Computed values

1. LaPTe (Pnma): r2SCAN+rVV10 absorptive part of the interband relative permittivity at 3 eV 13, absorptive part of the interband relative permittivity at 5 eV 11
2. V₂PaGaO₈ (Cmmm): r2SCAN critical temperature for antiferromagnetic order 16 K, TMF 157 K, paramagnetic Curie temperature θp -136 K, magnon energy bandwidth 41 meV, fastest spin-wave speed 17 km s⁻¹, lowest magnon velocity 7.3 km s⁻¹
3. NaVCl2F4 (C2/m): r2SCAN mean Bader charge on sodium atoms 0.92 e, mean Bader charge on vanadium atoms 2.44 e, mean Bader charge on chlorine atoms -0.45 e, mean Bader charge on fluorine atoms -0.62 e
4. FeGd₄O₄Se₄ (C2/m): r2SCAN mean Bader charge on gadolinium atoms 2.05 e, mean Bader charge on iron atoms 1.40 e, mean Bader charge on oxygen atoms -1.34 e, mean Bader charge on selenium atoms -1.06 e
5. Ca₂Sr₂Ba₃ (C2/m): r2SCAN total magnetic moment per atom 0.0 μB per atom
6. NaSnBF₆ (P1): r2SCAN energy above the ground-state hull 48 meV atom⁻¹, atomization energy per atom 4.63 eV per atom, theoretical density 3.60 g/cm3, spin-orbit-corrected formation energy per atom -2.869 eV per atom
7. K₂NiN₄O₁₂ (Cc): HSE06 theoretical Eg (direct) 4.99 eV
8. Au₃Pd₂Mg₃ (Pmmm): r2SCAN absorptive part of the interband relative permittivity at 0.5 eV 76, absorptive part of the interband relative permittivity at 0.75 eV 41, absorptive part of the interband relative permittivity at 1 eV 25, absorptive part of the interband relative permittivity at 1.25 eV 16, absorptive part of the interband relative permittivity at 1.5 eV 12, absorptive part of the interband relative permittivity at 2 eV 12
9. Cs2Cu3CoF12 (C2/m): HSE06 theoretical Eg (direct) 0.14 eV
10. Ir₅RhW₂ (Amm2): r2SCAN elastic stiffness constant C11 698 GPa, elastic stiffness constant C12 223 GPa, elastic stiffness constant C13 230 GPa, elastic stiffness constant C22 657 GPa, elastic stiffness constant C23 215 GPa, elastic stiffness constant C33 647 GPa
11. Sn₄Au₂Ag (C2/m): r2SCAN 4d orbital population per Ag atom (occupied states) 9.7, Ag 4d-band center vs. EF (occupied states) -5.53 eV, 5d orbital population per Au atom (occupied states) 9.6, Au 5d-band center vs. EF (occupied states) -5.20 eV, 5s orbital population per Sn atom (occupied states) 1.7, Sn 5s-band center vs. EF (occupied states) -7.05 eV
12. CsN₃S₂O₄ (P2₁/c): r2SCAN average QTAIM atomic volume of Cs 36.9 Å³, average QTAIM atomic volume of N 14.7 Å³, average QTAIM atomic volume of S 13.7 Å³, average QTAIM atomic volume of O 18.6 Å³
13. In₃Cu₈Sc (R3m): r2SCAN average QTAIM atomic volume of Sc 11.0 Å³, average QTAIM atomic volume of Cu 13.5 Å³, average QTAIM atomic volume of In 18.4 Å³
14. ZrURb₂O₆ (Fm-3m): r2SCAN volume per atom 15 A^3/atom
15. K3HS2O8 (C2/c): r2SCAN volume per atom 14 A^3/atom [measured: volume = 13.83 Å³/atom (12 K, diffraction)]
16. BaLaCu2Sb2 (P-3m1): r2SCAN+rVV10 nearest-neighbour bond length d(Cu–Sb) 2.59 Å, nearest-neighbour bond length d(La–Cu) 3.23 Å, nearest-neighbour bond length d(Ba–Sb) 3.54 Å